DFT results

| crystal | symmetry | case | expt. | theory | remark | result |
|---|---|---|---|---|---|---|
| CsCu₂I₃ | Cmcm, no. 63 | - | - | hybrid DFT (HSE06) | - | calculated smallest direct gap 3.503 eV |
| Sr₂ZrRuO₆ | I4/m, no. 87 | - | - | MACE-MPA-0 (machine-learned potential) | - | lowest optical phonon at the zone centre (negative if imaginary) -44.44 cm⁻¹ |
| Sc2YGaN4 | Pmmm | - | - | DFT (r2SCAN) | - | lowest optical phonon at the zone centre (negative if imaginary) -130.7 cm⁻¹ |
| CrSBr | - | 2D form, in-plane uniaxial ε = +2.4%, ⊥ shortest lattice translation | - | PBEsol+U | - | electron affinity 6.07 eV |
| NaGeNO | Pca2₁, no. 29 | +1.5% shear, axes [001] and [010] | - | DFT-PBE | - | energy relative to the unstrained cell 0.387 meV/atom; shear stress 0.604 GPa |
| CdBe₄SSe₄ | Imm2, no. 44 | - | - | PET-MAD-S 1.6 (machine-learned potential) | - | volume 18.5 Å³/atom |
| SnMoSe₄ | - | 2D form, +2.4% in-plane uniaxial strain perpendicular to the shortest lattice vector, other dimensions fixed | - | DFT (LDA) | - | calculated band gap 0.00 eV |
| ordered In₀.₅Al₁.₅O₃ | R3, no. 146 | - | - | DFT (r2SCAN) | - | bulk modulus 225 GPa |
| delta′-NbN | P6₃/mmc, no. 194 | ε_biax = +3% in the (0001) plane, all other strains zero | - | PET-OMat-S (machine-learned potential) | - | energy relative to the unstrained cell 44.04 meV/atom; mean in-plane stress, positive in tension 20.19 GPa |
| LiPd2Pb | Fm-3m | on the lattice of LiPd2Ge | - | AM05 | - | density of states within about 0.2 eV of the Fermi level 0.346 states/eV per atom; mean Fermi velocity 9.359 10⁵ m/s; elastic constant C11 251.9 GPa; elastic constant C12 261.4 GPa; elastic constant C44 76.69 GPa |
| NbWV₂O₈ | Cmm2, no. 35 | - | - | SevenNet-0 (machine-learned potential) | doubtful: it relaxed to a cell whose proportions differ from the given one's by over 8% | volume 11.6 Å³/atom |
| KLaSn₂O₆ | P4/mmm, no. 123 | ε_biax = +1.6% in the (001) plane | - | PW91 | - | calculated band gap 1.08 eV |
| TaVN2 | P3m1 | - | - | PET-OMAD-S (machine-learned potential) | - | bulk modulus 241 GPa |
| NiSe | P4₂/mmc, no. 131 | uniaxial strain ∥ [001]: +1.5% | unstrained NiSe (P63/mmc): volume 15.51 Å³/atom (diffraction) | DFT (r2SCAN) | - | volume 18.5 Å³/atom |
| Ge-IV | - | P = 4 GPa | Ge (Fd-3m) at ambient pressure: volume 22.64 Å³/atom (298 K, diffraction) | GFN1-xTB (tight binding) | - | volume 21.4 Å³/atom |
| Ba2HfZrO6 | P4/mmm | +4.5% uniaxial strain along [100], other dimensions held | - | PET-OMat-S (machine-learned potential) | - | energy relative to the unstrained cell 24.34 meV/atom; uniaxial stress, positive in tension 11.06 GPa |
| TaSe₂ | - | 2D form, in-plane uniaxial ε = +2%, ⊥ shortest lattice translation | - | PET-MAD-S 1.6 (machine-learned potential) | without LO-TO splitting | top optical phonon 261 cm-1 |
| RuNbO₄ | Cmmm, no. 65 | +4.5% shear, axes [100] and [001] | - | MACE-MPA-0 (machine-learned potential) | - | energy relative to the unstrained cell 5.332 meV/atom; shear stress 3.251 GPa |
| Mg₄N | Pm3̄m, no. 221 | - | - | PBE+D2 | - | density of states within about 0.2 eV of the Fermi level 0.362 states/eV per atom; shear modulus (Hill average) 51.23 GPa; Young's modulus (Hill average) 125.7 GPa; elastic constant C11 126.2 GPa; elastic constant C12 52.00 GPa; elastic constant C44 63.62 GPa |
| PbMg4Se5 | Imm2 | on the lattice of PbCd4Se5 | - | DFT (LDA) | - | mean distance to the nearest neighbour 2.625 Å; mean distance from the Mg site to its 4 nearest neighbours 2.605 Å |
| MnFePd₃Ni₃ | P4mm, no. 99 | - | - | DFT-PBE | - | net moment 1.19 μB/atom |
| HfSi | Cmmm, no. 65 | - | HfSi (Pnma): formation enthalpy -142.26 kJ/mol, or -0.73719 eV/atom | PET-OMAD-S (machine-learned potential) | - | energy of formation -0.53 eV/atom |
| Si5Ge3Sn2 | R3m | at 0.5 GPa | - | DFT (r2SCAN) | - | density of states within about 0.2 eV of the Fermi level 0.177 states/eV per atom |
| ordered Zr₀.₅Ti₄.₅Ge₃ | Amm2, no. 38 | P = 9 GPa | - | DFT-PBEsol | - | volume 15.1 Å³/atom |